DFT results

| compound | symmetry | system | method | remark | result | experiment |
|---|---|---|---|---|---|---|
| SnSi | Pmma | - | PBE | - | calculated gap between filled and empty levels 0.000 eV | - |
| CsRb3Au4 | P4/mmm | - | PBE | - | calculated gap between filled and empty levels 0.000 eV; calculated widest gap near the Fermi level 0.422 eV | - |
| HfZr3S2Se6 | Pm | neutral V_Se (site 1 of 6), 24-atom supercell | PBE+D3(BJ) | doubtful: the moment doesn't fit the electron count, so bands are partly filled on this k-mesh | calculated gap between filled and empty levels 0.000 eV | - |
| tetragonal platinum(II) sulfide | - | neutral V_Pt, -0.75% biaxial strain in the (001) plane, 32-atom supercell | GFN1-xTB (tight binding) | - | calculated gap between filled and empty levels 0.037 eV | - |
| Al3Ga3As4Bi2 | Cm | - | PBEsol+D3(BJ) | - | calculated gap between filled and empty levels 0.000 eV | - |
| Ge2Y2Te5 | P-3m1 | neutral V_Te (next to 3 Ge and 3 Y), 36-atom supercell | HSE06@PBE | - | calculated gap between filled and empty levels 1.068 eV | - |
| rock-salt ScN | Fm-3m | O substituting for N, 6.25% O | rev-vdW-DF2 | - | calculated gap between filled and empty levels 0.000 eV | - |
| In3GaP3Sb | Pmm2 | - | PBEsol | - | calculated gap between filled and empty levels 0.000 eV | - |
| Hg2Zn2S3Se | P3m1 | Cd substituting for Zn (site 1 of 4), 1 in 12 | PBE | - | calculated gap between filled and empty levels 0.000 eV | - |
| YSc2N3 | I4/mmm | - | PBEsol | - | calculated gap between filled and empty levels 0.000 eV | - |
| Sn2S3Te | R-3m | - | PBE+D3 | - | calculated gap between filled and empty levels 0.036 eV | - |
| WSSe | P-6m2 | neutral Se interstitial, 24-atom cell | LDA | doubtful: the cells may differ in a second way, such as a distortion that only some of them made, so their differences needn't come from the stated change | calculated gap between filled and empty levels 0.194 eV; calculated widest gap near the Fermi level 0.202 eV | WSSe (P3m1): optical gap 1.89 eV (film, 1 layer, 4 K, reflectance contrast and photoluminescence) |
| InS (indium monosulfide) | P-6m2 | neutral V_In (site 2 of 2), +3% biaxial strain in the (0001) plane, 32-atom supercell | PBE+D3 | doubtful: the moment doesn't fit the electron count, so bands are partly filled on this k-mesh | calculated gap between filled and empty levels 0.000 eV | - |
| wurtzite zinc selenide | - | Bi_Se, 1-in-18 doping, with +0.75% equibiaxial strain parallel to (0001) | HSE06 | - | calculated gap between filled and empty levels 0.289 eV | - |
| Sn2S3Se | P3m1 | Br_S (site 2 of 3), doped with 16.7% bromine and biaxially strained by -1% in the (0001) plane | revTPSS | - | calculated gap between filled and empty levels 0.000 eV | - |
| Sn2GeSi | P3m1 | neutral H interstitial, under -0.75% of biaxial strain in the (0001) plane, 36-atom cell | PBE+D3(BJ) | - | calculated gap between filled and empty levels 0.000 eV | - |
| Al4AsP3 | P-43m | neutral As_Al, 32-atom supercell | PBE0@PBE | - | calculated gap between filled and empty levels 1.103 eV | - |
| HgZnTe2 | P-4m2 | - | AM05 | - | calculated gap between filled and empty levels 0.000 eV | - |
| Hg2SSe | P3m1 | neutral O_i, -0.75% biaxial strain in the (0001) plane, 36-atom supercell | PBE | - | calculated gap between filled and empty levels 0.000 eV | - |
| HfZrTi2S8 | Pm | Cu_Ti (site 1 of 2), 1 out of 4 | PBE | - | calculated gap between filled and empty levels 0.000 eV | - |
| Mo2S3Se | P-1 | Fe_Mo (next to 4 S and 2 Se), 1 out of 8 | MS2 | - | calculated gap between filled and empty levels 0.105 eV | - |
| CuPt-ordered Ga2PAs | - | neutral Ga_As, 28-atom supercell | r²SCAN | - | calculated gap between filled and empty levels 0.000 eV | - |
| Hg6SSe2Te3 | P3m1 | neutral S_Se (site 2 of 2), 36-atom supercell | PBEsol | - | calculated gap between filled and empty levels 0.000 eV | - |
| InGaPSb | Pmm2 | As substituting for Sb, 1 in 8 | vdW-DF2 | - | calculated gap between filled and empty levels 0.000 eV | - |
| L12 Pd3Sn | - | - | PBE | - | calculated gap between filled and empty levels 0.000 eV | - |
| GeSi3 | Pmn21 | neutral Si_i, +1.5% biaxial strain in the (001) plane, 32-atom supercell | PBEsol | - | calculated gap between filled and empty levels 0.000 eV | - |
| Cd2SSe | P3m1 | P_Se, 1 out of 9 | HSE06 | doubtful: the step to a band edge, which was taken from another method's bands, may not hold here | calculated gap between filled and empty levels 0.288 eV | - |
| Ba2SnTiO6 | Fm-3m | Ta_Sn, 1 out of 4 | LDA | - | calculated gap between filled and empty levels 0.000 eV | - |
| In5P2As3 | Imm2 | neutral V_In (next to 4 As), 30-atom supercell | PBE | - | calculated gap between filled and empty levels 0.000 eV | - |
| α2-trititanium aluminide | - | In_Al, 1 out of 6 | PBEsol | - | calculated gap between filled and empty levels 0.000 eV | - |
| BiSb5Te9 | P1 | - | LDA | - | calculated gap between filled and empty levels 0.111 eV | - |
| Ga3AlAs4 | P3m1 | Hg_Al, 1 out of 4 | PBE | - | calculated gap between filled and empty levels 0.000 eV | - |